Simulation summary

formula, symmetry, theory, remark, volume [Å³ per atom], observed
In2Au2Mg3Ge2, "Cm, No. 8", DFT-HSE06, -, 21.2, -
Cu2MgSiTe4, "Pmn21, No. 31", DFT-r2SCAN, -, 27.8, -
SnPbSe2, "P4/nmm, No. 129", DFT-r2SCAN, -, 28.5, -
Hf5Rh4Zn, P4/mmm, DFT-r2SCAN, -, 17.3, -
VDyO4, "I41/amd, No. 141", DFT-PBEsol, -, 13.2, volume = 13.34 Å³/atom (diffraction)
VHf6As2, "P-62m, No. 189", DFT-PBEsol, -, 18.7, -
Al3Ga2SbP4, "Cm, No. 8", MACE-MPA-0 (machine-learned potential), -, 22.3, -
ordered ScSi0.25Ge0.75, "Cm, No. 8", MACE-MPA-0 (machine-learned potential), -, 18.9, -
SrPo, Fm-3m, PET-MAD-S 1.6 (machine-learned potential), -, 39.6, volume = 39.23 Å³/atom (diffraction)
ordered GaP0.2Sb0.8, "Imm2, No. 44", PET-MAD-S 1.6 (machine-learned potential), -, 27.0, -
alpha-PbO2-type SnO2, Pbcn, r2SCAN+D3(BJ)-ATM, -, 11.8, SnO2 (P42/mnm): volume = 11.92 Å³/atom (diffraction)
Ba2SiSe5, "Cm, No. 8", DFT-PBEsol, -, 29.7, -
Na9Ta2VTe12, P3m1, PET-MAD-S 1.6 (machine-learned potential), -, 31.4, -
InZnAsSe, "R3m, No. 160", DFT-PBEsol, -, 25.5, -
Sr6AsPSb2, Pmm2, PBEsol+D3, -, 33.1, -
MnKCl3, "P4/mbm, No. 127", DFT-r2SCAN, not the ground state, 24.8, -